When ordered Sn0.25Si0.25Ge0.5O2 (P2, #3) is calculated with DFT (PBE) (remark: doubtful: it includes the strain energy of another functional's geometry), the formation energy from the elements is -1.8 eV atom⁻¹. When a two-dimensional (2D) nanosheet of ordered W0.5Mo0.5SSe (Cm, #8) (1 layer thick) is calculated with PET-OMAD-S+D3(BJ) (machine-learned potential), the formation energy from the elements is -0.7 eV atom⁻¹. When ordered Sr0.5Ca0.5RuO3 (I-42m, #121) is calculated with DFT (PBEsol), the formation energy from the elements is -1.9 eV atom⁻¹. We ran DFT (PBE) on a two-dimensional (2D) nanosheet of AlN (P-6m2, #187) (1 layer thick) (remark: doubtful: it includes the strain energy of another functional's geometry) and found that its formation energy from the elements is -0.8 eV atom⁻¹. When ordered Al0.75Ga0.25Te0.5Se0.5 (C2, #5) is calculated with MACE-MPA-0 (machine-learned potential), the formation energy from the elements is -0.3 eV atom⁻¹. When Zr2IrPdNi4Si8 (Pm, #6) is calculated with DFT (PBE) (remark: doubtful: it includes the strain energy of another functional's geometry), the formation energy from the elements is -0.5 eV atom⁻¹. We ran PBE+D3(BJ) on In6Te2Se3S (Cm, #8) and found that its formation energy from the elements is -0.4 eV atom⁻¹. When CrB-type SrSi is calculated with PET-OMAD-S (machine-learned potential), the formation energy from the elements is -0.5 eV atom⁻¹. Measurements on SrSi (Cmcm) find a formation enthalpy of -103.4 kJ/mol (powder, 298 K, Knudsen effusion mass spectrometry and weight loss).